{"formula": "AlInP2", "sg": "No. 122", "xc": "optB86b-vdW", "average volume per atom [Å^3/atom]": 23.0}
{"formula": "Cu2NiSn", "sg": "No. 225", "experiment": "volume 13.26 Å³/atom (diffraction)", "xc": "BLYP", "average volume per atom [Å^3/atom]": 15.0}